Calculated properties

| crystal | symmetry | case | method | remark | result | experiment |
|---|---|---|---|---|---|---|
| molybdenum iridium oxide Mo3IrO8 | R-3, rhombohedral | -1.6% biaxial strain in the (0001) plane | GGA-PBE | - | average DOS within approximately ±0.4 eV of the Fermi level 0.364 states/eV per atom; spin polarisation near the Fermi level 41.21 %; largest single-site spin moment (m_max) 0.886 μ_B; energy difference ΔE with respect to the unstrained lattice 8.784 meV per atom; mean in-plane normal stress in the tension-positive convention -8.683 GPa | - |
| cesium vanadium sulfide Cs4V2S5 | Cm, monoclinic | - | r²SCAN | doubtful: so small a gap may close between the k-points | calculated band-gap energy 0.09 eV | - |
| Ho4Mn3Sb2Bi6 | P-4m2, tetragonal | - | GGA-PBE | - | ΔEf -0.33 eV atom⁻¹ | - |
| tantalum nickel germanide TaNiGe2 | I4/mmm, tetragonal | - | GGA-PBE | - | cell volume per atom 15.1 A^3/atom | - |
| ordered SnS0.5Te0.25Se0.25 | Pm, monoclinic | - | GW (G₀W₀@PBE) | - | calculated band-gap energy 0.83 eV | - |
| lead hydride PbH4 | Cmcm, orthorhombic | - | GGA-PBEsol | - | cell volume per atom 11.5 A^3/atom | - |
| Mg5CdO6 | C2/m | -0.75% biaxial strain in the (001) plane | GGA-PBEsol | - | me* 0.32 mₑ | - |
| cesium niobium oxide CsNbO3 | Pm-3m, cubic | - | GGA-PBE | - | cell volume per atom 14.2 A^3/atom | CsNbO3 (P21/c): volume 18.67 Å³/atom (diffraction) |